Calculated properties

At the r2SCAN+rVV10 shifted to the HSE06 gap level, K2AgU2Se6 in C2/m shows a long-wavelength refractive index of 3.21, an ε$_{inf}$ of 10.3, a 589 nm refractive index of 2.66, an optical birefringence (λ → ∞) of 1.771, a birefringence at 589 nm of 0.234 and an optical absorption edge at 1 μm⁻¹ (direct transitions only) of 0.48 eV.

According to r2SCAN+rVV10 shifted to the HSE06 gap, Ga$_2$Na$_2$Te$_3$ in C2/m, No. 12 has a long-wavelength refractive index of 2.71, an ε$_{inf}$ of 7.36, a 589 nm refractive index of 3.14, an optical birefringence (λ → ∞) of 0.165, a birefringence at 589 nm of 0.031 and an optical absorption edge at 1 μm⁻¹ (direct transitions only) of 2.11 eV.

At the r2SCAN+rVV10 shifted to the HSE06 gap level, PoRb$_4$Se in P4/mmm, No. 123 shows a long-wavelength refractive index of 1.90, an ε$_{inf}$ of 3.62, a 589 nm refractive index of 2.05, an optical birefringence (λ → ∞) of 0.010, a birefringence at 589 nm of 0.010 and an optical absorption edge at 1 μm⁻¹ (direct transitions only) of 2.62 eV.

According to r2SCAN shifted to the HSE06 gap + SOC, K2CdBiH in P21/m has a long-wavelength refractive index of 2.88, an ε$_{inf}$ of 8.31, a 589 nm refractive index of 3.23, an optical birefringence (λ → ∞) of 0.764, a birefringence at 589 nm of 0.560 and an optical absorption edge at 1 μm⁻¹ (direct transitions only) of 0.93 eV.

At the r2SCAN+rVV10 shifted to the HSE06 gap level, C17H19ClN2O in P-1 shows a long-wavelength refractive index of 1.89, an ε$_{inf}$ of 3.57, a 589 nm refractive index of 2.09, an optical birefringence (λ → ∞) of 0.640, a birefringence at 589 nm of 1.019 and an optical absorption edge at 1 μm⁻¹ (direct transitions only) of 2.55 eV.

According to r2SCAN+rVV10 shifted to the HSE06 gap, Ag$_3$Ce$_2$KS$_6$ in C2/m, No. 12 has a long-wavelength refractive index of 2.85, an ε$_{inf}$ of 8.14, a 589 nm refractive index of 2.89, an optical birefringence (λ → ∞) of 0.456, a birefringence at 589 nm of 0.945 and an optical absorption edge at 1 μm⁻¹ (direct transitions only) of 1.55 eV.

At the r2SCAN shifted to the HSE06 gap level, F$_8$H$_2$K$_2$Pd in P2$_1$/c, No. 14 shows a long-wavelength refractive index of 1.52, an ε$_{inf}$ of 2.32, a 589 nm refractive index of 1.54, an optical birefringence (λ → ∞) of 0.030, a birefringence at 589 nm of 0.033 and an Abbe number (ν$_d$) of 37.

At the r2SCAN shifted to the HSE06 gap level, GePtTe in P2$_1$3, No. 198 shows a long-wavelength refractive index of 4.98, an ε$_{inf}$ of 24.8, a 589 nm refractive index of 5.06, an optical absorption edge at 1 μm⁻¹ (direct transitions only) of 0.90 eV, a calculated optical absorption onset relative to E$_g$ of 0.39 eV and an optical absorption edge at 10 μm⁻¹ (direct transitions only) of 1.18 eV.

At the r2SCAN+U+rVV10 shifted to the HSE06 gap level, MnIF in P21/c shows a long-wavelength refractive index of 1.94, an ε$_{inf}$ of 3.78, a 589 nm refractive index of 2.00, an optical birefringence (λ → ∞) of 0.034, a birefringence at 589 nm of 0.038 and an Abbe number (ν$_d$) of 25.

At the r2SCAN+rVV10 shifted to the HSE06 gap level, Br$_3$CsGa in P2$_1$/c, No. 14 shows a long-wavelength refractive index of 1.81, an ε$_{inf}$ of 3.26, a 589 nm refractive index of 1.85, an optical birefringence (λ → ∞) of 0.028, a birefringence at 589 nm of 0.023 and an Abbe number (ν$_d$) of 24.

At the r2SCAN+rVV10 shifted to the HSE06 gap level, I$_4$O$_{12}$Pt in P-1, No. 2 shows a long-wavelength refractive index of 2.22, an ε$_{inf}$ of 4.95, a 589 nm refractive index of 2.32, an optical birefringence (λ → ∞) of 0.179, a birefringence at 589 nm of 0.197 and an Abbe number (ν$_d$) of 18.

According to r2SCAN+U shifted to the HSE06 gap, Cl$_7$In$_3$U in Cm, No. 8 has a long-wavelength refractive index of 2.00, an ε$_{inf}$ of 3.98, a 589 nm refractive index of 2.12, an optical birefringence (λ → ∞) of 0.099, a birefringence at 589 nm of 0.141 and an optical absorption edge at 1 μm⁻¹ (direct transitions only) of 2.49 eV.

According to r2SCAN+rVV10 shifted to the HSE06 gap, Fr$_4$S$_4$V in P4$_2$/nmc, No. 137 has a long-wavelength refractive index of 1.99, an ε$_{inf}$ of 3.94, a 589 nm refractive index of 1.95, an optical birefringence (λ → ∞) of 0.017, a birefringence at 589 nm of 0.171 and an optical absorption edge at 1 μm⁻¹ (direct transitions only) of 2.01 eV.

At the r2SCAN shifted to the HSE06 gap level, As$_2$O$_8$Ra$_3$ in R-3m, No. 166 shows a long-wavelength refractive index of 1.80, an ε$_{inf}$ of 3.24, a 589 nm refractive index of 1.82, an optical birefringence (λ → ∞) of 0.006, a birefringence at 589 nm of 0.006 and an Abbe number (ν$_d$) of 56.

At the r2SCAN shifted to the HSE06 gap level, BeSe in P42/mnm shows a long-wavelength refractive index of 2.31, an ε$_{inf}$ of 5.34, a 589 nm refractive index of 2.39, an optical birefringence (λ → ∞) of 0.028, a birefringence at 589 nm of 0.035 and an Abbe number (ν$_d$) of 24. In the lab, BeSe (F-43m) shows an electronic permittivity of 6.1.

At the r2SCAN+rVV10 shifted to the HSE06 gap level, Cl$_4$Cs$_2$I$_2$Te in I4/mmm, No. 139 shows a long-wavelength refractive index of 2.23, an ε$_{inf}$ of 4.96, a 589 nm refractive index of 2.59, an optical birefringence (λ → ∞) of 0.449, a birefringence at 589 nm of 0.993 and an optical absorption edge at 1 μm⁻¹ (direct transitions only) of 2.45 eV.

At the r2SCAN shifted to the HSE06 gap level, tetragonal Cu$_2$S shows a long-wavelength refractive index of 3.18, an ε$_{inf}$ of 10.1, a 589 nm refractive index of 3.81, an optical birefringence (λ → ∞) of 0.063, a birefringence at 589 nm of 0.008 and an optical absorption edge at 1 μm⁻¹ (direct transitions only) of 1.92 eV.

At the r2SCAN shifted to the HSE06 gap level, Cl$_4$OsSc$_4$ in C2/c, No. 15 shows a long-wavelength refractive index of 2.88, an ε$_{inf}$ of 8.29, a 589 nm refractive index of 3.86, an optical birefringence (λ → ∞) of 0.114, a birefringence at 589 nm of 0.887 and an optical absorption edge at 1 μm⁻¹ (direct transitions only) of 1.59 eV.

At the r2SCAN shifted to the HSE06 gap level, F$_5$HgSr in C2/c, No. 15 shows a long-wavelength refractive index of 1.88, an ε$_{inf}$ of 3.54, a 589 nm refractive index of 1.33, an optical birefringence (λ → ∞) of 0.074, a birefringence at 589 nm of 1.150 and an optical absorption edge at 1 μm⁻¹ (direct transitions only) of 1.54 eV.

At the r2SCAN shifted to the HSE06 gap level, Ba$_3$O$_9$PuTi$_2$ in P-3m1, No. 164 shows a long-wavelength refractive index of 2.17, an ε$_{inf}$ of 4.71, a 589 nm refractive index of 2.24, an optical birefringence (λ → ∞) of 0.040, a birefringence at 589 nm of 0.057 and an Abbe number (ν$_d$) of 21.

At the r2SCAN+U+rVV10 shifted to the HSE06 gap level, Cl$_6$InVZn in C2, No. 5 shows a long-wavelength refractive index of 2.04, an ε$_{inf}$ of 4.15, a 589 nm refractive index of 1.82, an optical birefringence (λ → ∞) of 0.162, a birefringence at 589 nm of 0.599 and an optical absorption edge at 1 μm⁻¹ (direct transitions only) of 1.76 eV.

According to r2SCAN+rVV10 shifted to the HSE06 gap, CsScBr4 in C2/c has a long-wavelength refractive index of 1.82, an ε$_{inf}$ of 3.30, a 589 nm refractive index of 1.86, an optical birefringence (λ → ∞) of 0.042, a birefringence at 589 nm of 0.051 and an Abbe number (ν$_d$) of 23.

According to r2SCAN+rVV10 shifted to the HSE06 gap, Bi$_2$NSbSr$_6$ in P2$_1$/c, No. 14 has a long-wavelength refractive index of 3.02, an ε$_{inf}$ of 9.13, a 589 nm refractive index of 3.92, an optical birefringence (λ → ∞) of 0.096, a birefringence at 589 nm of 0.141 and an optical absorption edge at 1 μm⁻¹ (direct transitions only) of 1.08 eV.

At the r2SCAN+rVV10 shifted to the HSE06 gap level, C10H16Cl2N4 in C2/c shows a long-wavelength refractive index of 1.68, an ε$_{inf}$ of 2.82, a 589 nm refractive index of 1.70, an optical birefringence (λ → ∞) of 0.121, a birefringence at 589 nm of 0.127 and an Abbe number (ν$_d$) of 40.